DFT results

Calculations on Ag$_2$TlAlS$_4$ (I$\bar{4}$, #82) with r²SCAN yield a formation energy per atom of -0.57 eV/atom.
With r²SCAN, we obtain for Ca2Ag3AuGe2S4Se4 (P2) a formation energy per atom of -0.75 eV/atom.
With MACE-MPA-0 (machine-learned potential), we obtain for ordered EuRhAl$_4$Si$_{0.5}$Ge$_{1.5}$ (I4mm, #107) a formation energy per atom of -0.58 eV/atom.
Calculations on Ca4Bi2AsPO12 (Cm) with PBEsol yield a formation energy per atom of -2.40 eV/atom.
With rSCAN, we obtain for ordered Cs$_{0.5}$Rb$_{0.5}$HBrCl (C2, #5) (remark: doubtful: it includes the strain energy of another functional's geometry) a formation energy per atom of -1.35 eV/atom.
With optB86b-vdW, we obtain for BaRu$_2$O$_6$ (Pbam, #55) (remark: doubtful: it includes the strain energy of another functional's geometry) a formation energy per atom of -1.62 eV/atom.
With HSE06, we obtain for FePd$_3$ (R$\bar{3}$m, #166) (remark: doubtful: it includes the strain energy of another functional's geometry) a formation energy per atom of -0.23 eV/atom. When FePd3 (Pm-3m) is measured, the formation enthalpy is -63.99 kJ/mol, or -0.1658 eV/atom (high-temperature direct synthesis calorimetry).
With rev-vdW-DF2, we obtain for TiBi (P4/nmm, #129) a formation energy per atom of -0.18 eV/atom.
With MACE-MPA-0 (machine-learned potential), we obtain for Ti$_4$Zr$_2$Co$_5$Rh (I4/mmm, #139) a formation energy per atom of -0.43 eV/atom.
With optB88-vdW, we obtain for V3Ir (Fm-3m) (remark: doubtful: it includes the strain energy of another functional's geometry) a formation energy per atom of -0.43 eV/atom.
Calculations on LuScInF$_7$ (Immm, #71) with r²SCAN yield a formation energy per atom of -3.81 eV/atom.
With PET-OMat-S (machine-learned potential), we obtain for La$_2$AgAuGa$_4$ (Amm2, #38) a formation energy per atom of -0.60 eV/atom.
Calculations on a 2D form of HfSn$_2$S$_6$ (C2/m, #12) (1 layer) with r²SCAN (remark: doubtful: it includes the strain energy of another functional's geometry) yield a formation energy per atom of -0.90 eV/atom.
With r²SCAN, we obtain for Ga$_4$Se$_3$S$_2$ (C2/m, #12) a formation energy per atom of -0.52 eV/atom.
Calculations on Nb$_2$VO$_6$ (C2/m, #12) with HSE06 yield a formation energy per atom of -2.77 eV/atom.
With vdW-DF3-opt1, we obtain for Sr$_2$P (R$\bar{3}$m, #166) (remark: doubtful: it includes the strain energy of another functional's geometry) a formation energy per atom of -0.89 eV/atom.